## Fe2Pd3Zn (P4/mmm)
r²SCAN results
unit-cell parameter a: 2.760 Å
c-axis length: 10.87 Å
calculated density: 9.957 g/cm3
average nearest-neighbor distance: 2.658 Å
mean separation ⟨d⟩ between zinc and its 12 closest neighbors: 2.682 Å

## NbSbP2O10 (P4mm, no. 99), biaxially strained by -1.6% in the (001) plane
r²SCAN results
unit-cell parameter a: 6.338 Å
c-axis length: 3.968 Å
calculated density: 4.548 g/cm3
average nearest-neighbor distance: 1.620 Å
minimum first-shell coordination distance d_min of Nb: 1.770 Å
maximum distance from Nb to its first-shell neighbors: 2.198 Å

## Li2AcBS4 (I-42m)
r²SCAN results
unit-cell parameter a: 6.360 Å
c-axis length: 7.508 Å
calculated density: 4.155 g/cm3
average nearest-neighbor distance: 2.220 Å
average nearest-neighbor distance for sulfur atoms: 1.948 Å

## SrBa3Ge2Se8 (Pm, no. 6)
r²SCAN results
unit-cell parameter a: 7.132 Å
lattice parameter b: 7.120 Å
c-axis length: 9.002 Å
calculated density: 4.888 g/cm3
average nearest-neighbor distance: 2.609 Å
lattice parameter β (conventional cell): 108.4 degrees

## monoclinic Mo2HfO8 (C2/c, no. 15), +1.5% uniaxial deformation along [100]
HSE results
unit-cell parameter a: 11.50 Å
lattice parameter b: 7.930 Å
c-axis length: 7.458 Å
calculated density: 5.784 g/cm3
average nearest-neighbor distance: 1.816 Å
minimum first-shell coordination distance d_min of Mo: 1.662 Å
observed: Mo2HfO8 (C2/c): a = 11.414, b = 7.91, c = 7.439 Å (powder X-ray diffraction, on the paper's own axes)

## HgCdSeTe (Pm, no. 6)
r²SCAN results
unit-cell parameter a: 6.334 Å
lattice parameter b: 4.513 Å
c-axis length: 9.013 Å
calculated density: 6.697 g/cm3
average nearest-neighbor distance: 2.718 Å
lattice parameter β (conventional cell): 90.03 degrees

## CrVO4-type AlPO4
r²SCAN results
unit-cell parameter a: 5.101 Å
lattice parameter b: 7.561 Å
c-axis length: 5.981 Å
calculated density: 3.511 g/cm3
average nearest-neighbor distance: 1.575 Å
observed: AlPO4 (berlinite, P3121): density = 2.62 g/cm³ (calculated from X-ray cell)

## Al4Mo (I4/m, no. 87)
r²SCAN results
unit-cell parameter a: 6.556 Å
c-axis length: 3.508 Å
calculated density: 4.491 g/cm3
average nearest-neighbor distance: 2.662 Å
observed: Al4Mo (Cm): density = 4.287 g/cm³ (X-ray)

## SnHf2Sb3 (P-4m2, no. 115)
r²SCAN results
unit-cell parameter a: 4.060 Å
c-axis length: 8.666 Å
calculated density: 9.776 g/cm3
average nearest-neighbor distance: 2.967 Å

## Zr4P2Se3S (Pm, no. 6), -1.5% uniaxial deformation along [100]
r2SCAN+D3(BJ) results
unit-cell parameter a: 6.336 Å
lattice parameter b: 3.730 Å
c-axis length: 9.420 Å
calculated density: 5.315 g/cm3
average nearest-neighbor distance: 2.617 Å
minimum first-shell coordination distance d_min of P: 2.614 Å

## Ag2ZnGeS2Se2 (Fmm2)
r²SCAN results
unit-cell parameter a: 7.628 Å
lattice parameter b: 7.873 Å
c-axis length: 12.30 Å
calculated density: 5.177 g/cm3
average nearest-neighbor distance: 2.369 Å

## Mg2TiO4 (P-3m1)
r²SCAN results
unit-cell parameter a: 6.000 Å
c-axis length: 5.083 Å
calculated density: 3.363 g/cm3
average nearest-neighbor distance: 1.886 Å
minimum first-shell coordination distance d_min of Mg: 1.996 Å
maximum distance from Mg to its first-shell neighbors: 2.202 Å
observed: Mg2TiO4 (Fd-3m): density = 3.52 g/cm³ (single crystal, synthetic octahedral crystals, specific gravity)

## GeSi11 (P-4m2, no. 115)
r²SCAN results
unit-cell parameter a: 3.859 Å
c-axis length: 16.36 Å
calculated density: 2.600 g/cm3
average nearest-neighbor distance: 2.360 Å

## ScAlN2 (P4/mmm), at 3 GPa
HSE results
unit-cell parameter a: 3.031 Å
c-axis length: 4.294 Å
calculated density: 4.207 g/cm3
average nearest-neighbor distance: 2.143 Å
minimum first-shell coordination distance d_min of Sc: 2.143 Å
maximum distance from Sc to its first-shell neighbors: 2.147 Å

## Nb2GeC MAX phase (P6_3/mmc, no. 194)
r²SCAN results
unit-cell parameter a: 3.262 Å
c-axis length: 12.47 Å
calculated density: 7.816 g/cm3
average nearest-neighbor distance: 2.338 Å
observed: a = 3.24, c = 12.82 Å, density = 7.7 g/cm³ (theoretical density from lattice parameters)

## Al2CoTi2 (P-1, no. 2)
r²SCAN results
unit-cell parameter a: 2.909 Å
lattice parameter b: 5.063 Å
c-axis length: 5.365 Å
calculated density: 4.767 g/cm3
average nearest-neighbor distance: 2.510 Å
mean separation ⟨d⟩ between cobalt and its 8 closest neighbors: 2.526 Å